| Crystal | Space group | Case | Method | Remark | Result | experiment |
|---|---|---|---|---|---|---|
| GaZnRh4Sc2 | P4/mmm, no. 123 | neutral Ga monovacancy, 32-atom supercell, referenced to the pure elements | PBEsol | - | ΔEf 4.18 eV | - |
| Pt3V2S3Se7 | - | neutral Pt monovacancy (site 2 of 3) in a sheet, cell size N_atoms = 30 | PBEsol | doubtful: it relaxed to a cell whose proportions differ from the given one's by over 8% | net spin magnetisation per cell 3.505 μ_B; largest on-site spin moment 1.065 μ_B | - |
| Pt2S2SeTe | Cm | neutral Se vacancy (site 1 of 2), 36-atom cell, from the pure elements | vdW-DF2 | doubtful: it includes the strain energy of another functional's geometry | ΔEf 0.71 eV | - |
| Zn8Zr3Sc | P3m1, no. 156 | neutral Zn-on-Zr antisite (next to 3 Sc, 12 Zn and 1 Zr), cell size N_atoms = 36 | LDA | - | density of electronic states g(E) within roughly 0.4 eV on either side of the Fermi level 0.816 states/eV per atom | - |
| CsHSe | P21/m, no. 11 | (100)-oriented surface, 9.5 Å thick film | r2SCAN | - | IP 4.28 eV | - |
| YAu2Al2 | I4/mmm | (100) surface, 8.2 Å film | r²SCAN+D3(BJ) | doubtful | density of electronic states g(E) within roughly 0.2 eV on either side of the Fermi level 0.526 states/eV per atom | - |
| Al2InNAs2 | - | film with its surfaces parallel to the (11-20) planes, thickness ≈ 8 Å, indices referred to the ordered cell | PBEsol | - | a 6.669 Å; cell parameter along the b axis 9.367 Å; average nearest-neighbour interatomic distance 2.176 Å; out-of-plane distance between the outermost atoms 6.664 Å | - |
| FeNaCs2Cl6 | I4/mmm, no. 139 | Br substituting for Cl, 1 in every 18 substituted | HSE06 | - | calculated largest spacing between adjacent energy levels near the Fermi level 2.765 eV; calculated energy of the lowest unoccupied state relative to the highest occupied state 2.765 eV; net spin magnetisation per cell 15 μ_B; largest on-site spin moment 4.196 μ_B | undoped FeNaCs2Cl6 (cubic ordered double perovskite, Fm-3m): band gap = 2.48 eV (single crystal, 90 K, optical absorption) |
| Nb3Ti5N8 | P-1, no. 2 | Mo substituting for Nb (site 1 of 2), 1 in every 6 substituted | AM05 | doubtful: it includes the strain energy of another functional's geometry | ΔE_sub 1.75 eV | - |
| Al5Ta4 | I4/mmm, no. 139 | - | r2SCAN | - | cell volume per atom 16.3 Å^3/atom | - |
| SnAgSb | Pbca, no. 61 | - | PBEsol | doubtful: the k-mesh, or the interpolation on it, may be too coarse | density of electronic states g(E) within roughly 0.4 eV on either side of the Fermi level 0.401 states/eV per atom | - |
| ordered AlP0.8Sb0.2 | I-4, no. 82 | - | r2SCAN | - | a 8.865 Å; unit cell dimension c 5.614 Å | - |
| HfSnS4 | P21/m | sheet, 1 layer | r²SCAN+D3(BJ) | - | E_f -1.14 eV/atom | - |
| Ti8SiC3 | R-3m, no. 166 | Zr substituting for Ti (3-fold site), 1 in every 16 substituted | PBEsol | - | density of electronic states g(E) within roughly 0.4 eV on either side of the Fermi level 0.685 states/eV per atom | - |
| Pb3InZr5 | P63/mcm, no. 193 | Ga substituting for In, 1 in every 4 substituted | optPBE-vdW | doubtful: it includes the strain energy of another functional's geometry | ΔE_sub -0.97 eV | - |
| Ag2Mg6Sr | P4/mmm, no. 123 | K substituting for Sr, 1 in every 4 substituted | r2SCAN | - | ΔE_sub 1.34 eV | - |
| In2Cu2MgS5 | Cm, no. 8 | - | PET-MAD-S 1.6 (machine-learned potential) | - | Hill-averaged shear modulus GH 22.90 GPa; polycrystalline Young's modulus (Hill) 61.63 GPa; Poisson's ratio νH in the Hill approximation 0.346; polycrystalline longitudinal elastic wave velocity vl 4.822 km s⁻¹; aggregate shear-wave velocity VS 2.342 km s⁻¹; ΘD (elastic) 281.6 K | - |
| ordered LiTe0.5S1.5 | P21/c, no. 14 | (010)-oriented surface, 5.7 Å thick film | r2SCAN | - | calculated lowest direct bandgap 1.685 eV | bulk LiTe0.5S1.5 (P21/c): optical gap = 1.95 eV (at an unstated temperature, from the optical absorption spectrum) |
| Ga2In4P3Sb3 | C2, no. 5 | neutral P-on-In antisite (site 2 of 2), 24-atom supercell, referenced to the pure elements | MACE-MPA-0 (machine-learned potential) | - | ΔEf 1.45 eV | - |
| UPt | Cmcm | (001) surface, 6.0 Å film | PBEsol+SOC | doubtful | magnetic moment 0.53 Bohr magnetons per atom | - |
| RuLaNAs | P4/nmm, no. 129 | - | PBEsol | - | cell volume per atom 16.9 Å^3/atom | - |
| ordered Mg0.2Cd0.2Hg0.6S | R3m, no. 160 | (11-20)-oriented surface, 6.2 Å thick film | HSE06 | - | surface energy per unit area 0.35 J/m² | - |
| AgCsSe4 | P212121, no. 19 | - | MVS | - | calculated lowest direct bandgap 1.675 eV | band gap = 1.63 eV (optical diffuse reflectance) |
| GaZn4Ca5 | P4/mmm, no. 123 | (101)-oriented surface, 10.6 Å thick film | PBEsol | - | density of electronic states g(E) within roughly 0.2 eV on either side of the Fermi level 0.601 states/eV per atom | - |